First-principles data

wolframite-type indium vanadate in P2/c by r²SCAN (remark: without LO-TO splitting) => top optical phonon 827 cm⁻¹ [measured: InVO4 (Cmcm): highest zone-centre phonon = 918 cm⁻¹ (Raman)]
AlScN₂ in I4₁/amd, +1.5% biaxial strain in the (001) plane by r²SCAN => strain normal to the (001) plane -0.882 %
SnIrTe₄ in C2/m, +3% uniaxial strain along [001] by r²SCAN => lowest optical phonon at the zone centre (negative if imaginary) 59.51 cm⁻¹
iridium monoboride (IrB) in Cmcm by HSE => volume 10.2 Å³ per atom